Within HSE06+D3, lead(IV) chloride (space group I$\bar{4}$2m) (3 GPa) is found to have a V/N of 26.7 Å³/atom. Experiment gives PbCl4 (C2/c) at ambient pressure a volume of 30.40 Å³/atom (150 K, diffraction).

SiGeS$_{2}$Se$_{2}$ (space group P2$_{1}$) was studied in LDA, where its calculated band gap equals 1.62 eV.

NbCoO$_{3}$ (space group R$\bar{3}$) was studied in r²SCAN (remark: not the ground state), where its m$_{e}$* equals 2.62 mₑ.

CaSrNBr (space group R$\bar{3}$m) was studied in revTPSS, where its heat of formation equals -1.44 eV atom⁻¹.

Within PBE0, Ca2MoSeO8 (space group I-4) is found to have a calculated band gap of 6.10 eV.

Within LDA, InAl3P3Sb (space group Pmm2) (-1.5% biaxial strain in the (001) plane) (remark: without LO-TO splitting) is found to have a maximum zone-center phonon frequency (no LO-TO splitting) of 436 cm-1.

Within r²SCAN, AlZrSr$_{2}$O$_{6}$ (space group Fm$\bar{3}$m) is found to have an electronic DOS in a window of about ±0.2 eV centered on the Fermi energy of 0.458 states/eV per atom.

BaCrF6 (space group R-3m) (-1% biaxial strain in the (0001) plane) was studied in GGA-PBEsol, where its electronic DOS in a window of about ±0.2 eV centered on the Fermi energy equals 0.904 states/eV per atom, its electron spin polarization in an energy window around E$_{F}$ equals 100 %, its largest on-site spin moment equals 1.693 Bohr magnetons, its strain energy E$_{s}$ equals 1.017 meV/atom and its mean biaxial stress (tension positive) equals -1.329 GPa.

AlAuTi (space group P$\bar{6}$m2) was studied in r²SCAN, where its mass density equals 9.099 g cm⁻³, its ⟨d$_{NN}$⟩ equals 2.655 angstrom, its length of lattice vector a equals 4.357 angstrom, its c lattice constant equals 3.018 angstrom and its Ti-site bond length averaged over the 14 nearest neighbours equals 2.945 angstrom.

Ta4W (space group R-3m) was studied in r²SCAN, where its mass density equals 17.19 g cm⁻³, its ⟨d$_{NN}$⟩ equals 2.789 angstrom, its length of lattice vector a equals 4.627 angstrom, its c lattice constant equals 14.18 angstrom and its Ta-site bond length averaged over the 14 nearest neighbours equals 3.023 angstrom.

Na4AuHCl2 (space group P2/m) was studied in HSE, where its mass density equals 3.308 g cm⁻³, its ⟨d$_{NN}$⟩ equals 2.784 angstrom, its length of lattice vector a equals 6.958 angstrom, its unit-cell edge length b equals 3.950 angstrom, its c lattice constant equals 6.966 angstrom and its conventional unit-cell parameter β equals 108.9 °.

Be$_{2}$PN$_{3}$ (space group Cmc2$_{1}$) was studied in GLLB-SC, where its hole effective mass (harmonic mean over directions) equals 1.023 mₑ.

Within PET-MAD-S 1.6 (machine-learned potential), PbGe3Te8 (space group P422) is found to have a max. Γ phonon freq. (computed cell) of 169.7 cm-1.

Within GGA-PBEsol, ZnCsP (space group P6$_{3}$/mmc) is found to have a Debye temperature (elastic) of 259.7 K.

Pt$_{2}$IrNb$_{3}$ (space group P4/mmm) was studied in r²SCAN, where its length of lattice vector a equals 2.821 angstrom, its c lattice constant equals 12.10 angstrom, its mass density equals 14.85 g cm⁻³ and its ⟨d$_{NN}$⟩ equals 2.800 angstrom.

Ge$_{9}$Sn$_{5}$ (space group R3m) was studied in PET-OMAD-S (machine-learned potential) (remark: without LO-TO splitting), where its maximum zone-center phonon frequency (no LO-TO splitting) equals 262 cm-1.